Computed values

compound	symmetry	system	lab value	method	remark	result
InGa5P5Sb	P3m1	-	-	GFN1-xTB (tight binding)	-	atomic volume 23.8 Å^3/atom
ZrTaNb	P3m1	-	-	GGA-PBEsol	-	atomic volume 18.9 Å^3/atom
ZnSnSSe	P2/m	-	-	PET-OMAD-S (machine-learned potential)	-	Voigt–Reuss–Hill shear modulus 21.38 GPa; aggregate Young's modulus Y (VRH) 57.87 GPa; largest normal-mode wavenumber at the simulation cell's Brillouin-zone center 212.5 cm-1; Hill-averaged Poisson ratio 0.354; isotropic aggregate VP 4.002 km s⁻¹; transverse elastic wave velocity in the polycrystal 1.905 km s⁻¹
CaAgAsO4	Cmcm	-	-	HSE	-	calculated minimum direct energy gap 4.131 eV
ordered Hf0.25Zr0.75N	Pmmm	-	-	PET-MAD-S 1.6 (machine-learned potential)	-	lowest q = 0 optical phonon frequency ν_opt (minus sign if imaginary) 113.0 cm-1
ZnSiN2	R3m	(10-10) biaxial strain, ε = -0.5%	-	PBEsol on HSE06 bands + SOC	-	one-third of the trace of the electron mobility tensor at room temperature 699.5 cm²/Vs; average in-plane electron mobility at room temperature (strain plane) 629.8 cm²/Vs; μe,⊥(300 K) along the strain-plane normal 838.9 cm²/Vs; direction-averaged hole drift mobility at room temperature 61.92 cm²/Vs; hole mobility at room temperature averaged over directions in the strained plane 64.53 cm²/Vs; out-of-plane hole mobility at room temperature (normal to the strain plane) 56.69 cm²/Vs
Y4AsN3	Pm-3m	-	-	GGA-PBEsol	-	atomic volume 16.9 Å^3/atom
hafnium selenide HfSe2	R-3m	-	-	rev-vdW-DF2	without LO-TO splitting	ω_max(Γ) 211 cm-1
La4N2Se3	C2/c	-	-	r²SCAN	-	lowest q = 0 optical phonon frequency ν_opt (minus sign if imaginary) 69.02 cm-1
ScBS3	R-3c	-	-	GGA-PBEsol	-	B0 78 GPa
strontium platinum hydride SrPtH4	Immm	same cell size and shape as CaPtH4	-	r²SCAN	-	mean distance to the closest neighbouring atom 1.790 Å; mean Sr-site bond distance (CN = 12) 2.583 Å
Rh2AgIn	P4/mmm	-	-	PET-OMat-S (machine-learned potential)	-	Voigt–Reuss–Hill shear modulus 42.66 GPa; aggregate Young's modulus Y (VRH) 116.3 GPa; C11 162.2 GPa; C12 141.3 GPa; C13 127.0 GPa; C33 161.3 GPa
PbGeSi3	R3m	-	-	HSEsol	-	atomic volume 23.6 Å^3/atom
sodium potassium iodide NaK2I3	I4/mmm	-	-	DFT-LDA	-	E_form -1.90 eV atom⁻¹
hcp Ru	P63/mmc	+3% uniaxial strain along [11-20]	unstrained Ru (P63/mmc): volume = 13.57 Å³/atom (diffraction)	PET-OMAD-S (machine-learned potential)	-	atomic volume 13.5 Å^3/atom
intermetallic LaPt4Zn	P-6m2	-	-	GGA-PBEsol	-	atomic volume 18.1 Å^3/atom
hcp Co	-	-	-	DFT-LDA	without LO-TO splitting	ω_max(Γ) 277 cm-1
ZrTeH2	R3m	-	-	r²SCAN	-	E_form -0.69 eV atom⁻¹
indium lead sulfide In4PbS3	I4/mmm	-	-	r2SCAN+SOC	-	atomic volume 24.1 Å^3/atom
intermetallic Mg2CuGa3	Pmm2	-	-	HSE	-	atomic volume 17.6 Å^3/atom
sodium oxide Na2O	P42/mnm	-	-	ωB97X	-	calculated energy band gap 7.02 eV
cesium aluminum sulfide CsAlS2	C2/c	uniaxial [010] strain of +0.8%	-	r²SCAN	-	ε(0) 7.1
NaAgCdSnS4	I-4	-	-	BLYP	-	atomic volume 28.3 Å^3/atom
tantalum selenide Ta2Se	P4/nmm	uniaxial [100] strain of +0.8%	unstrained Ta2Se (P4/nmm): volume = 18.67 Å³/atom (diffraction)	optB88-vdW	-	atomic volume 19.5 Å^3/atom